DFT results

Crystal & Symmetry & System & Functional & Remark & Computed band gap [eV] & experiment \\
\hline
4H-SnS$_2$ & P6$_3$mc, no. 186 & pressurized to 6 GPa & r²SCAN+D3(BJ) & - & 1.10 & SnS2 (4-layer polytype, P63mc) at ambient pressure: band gap = 2.22 eV (optical absorption) \\
Ag$_4$AlGa & Pmc2$_1$, no. 26 & - & HSE06 & - & 0.00 & - \\
C12H16NiO2Se8 & P-1 & on the lattice of C12H16NiO2S8 & HISS & - & 0.76 & - \\
RbAuTeSe$_2$ & C2/c, no. 15 & - & HSE12 & - & 2.22 & - \\
Zr$_3$NbFe$_2$ & P4/mmm, no. 123 & - & r²SCAN+rVV10 & - & 0.00 & - \\
IrSnTe & P2$_1$/c, no. 14 & - & sX-LDA & - & 0.44 & - \\
GaAl2C & R-3m & - & HISS & - & 0.00 & - \\
Ir6Al5Si & Cmmm & on the lattice of Co6Al5Si & HSE06 & - & 0.00 & - \\
V$_2$InO$_6$ & C2/m, no. 12 & biaxially strained by +2.25% in the (001) plane & r²SCAN & - & 0.00 & - \\
Nb2Ir5Mn & Amm2 & - & PBEsol & - & 0.00 & - \\
AuCuIn$_2$ & P$\bar{6}$m2, no. 187 & - & HISS & - & 0.00 & - \\
YScIn$_2$N$_4$ & R3m, no. 160 & biaxially strained by +3% in the (0001) plane & HSE06 & - & 1.81 & - \\
TiC & P6$_3$/mmc, no. 194 & pressurized to 4 GPa & rMS-RPBEl & - & 0.00 & - \\
CrSeS & P3m1 & - & HSE06 & - & 0.00 & - \\
Hg$_3$Zn$_2$S$_5$ & I$\bar{4}$m2, no. 119 & - & MS0 & - & 0.57 & - \\
D019 WCo$_3$ & P6$_3$/mmc, no. 194 & biaxially strained by +1.6% in the (10$\bar{1}$0) plane & r²SCAN & - & 0.00 & - \\
Cu$_4$In$_4$Se$_7$S & Imm2, no. 44 & under uniaxial strain of -3.6% in the [010] direction, other dimensions fixed & r²SCAN & doubtful: the gap is so narrow that the bands may be crossed or inverted & 0.04 & - \\
CsPbInCl$_6$ & P312, no. 149 & biaxially strained by -0.75% in the (0001) plane & r²SCAN & - & 3.91 & - \\
MgCd4S3Se2 & R3m & - & PBEsol & - & 0.74 & - \\
SrMg3SnN4 & Cm & - & HSE06 & - & 2.05 & - \\
CdAuF$_5$ & P$\bar{1}$, no. 2 & - & GW (G0W0 from HSE06) & - & 6.66 & - \\
HfTiSe$_2$Te$_2$ & P3m1, no. 156 & - & HSE06+D3(BJ) & - & 0.00 & - \\
HoGa2 & Fd-3m & on the lattice of HoAl2 & PBEsol+SOC & - & 0.00 & - \\
PbMgSSe & R3m & at 2 GPa & TASK & - & 0.86 & - \\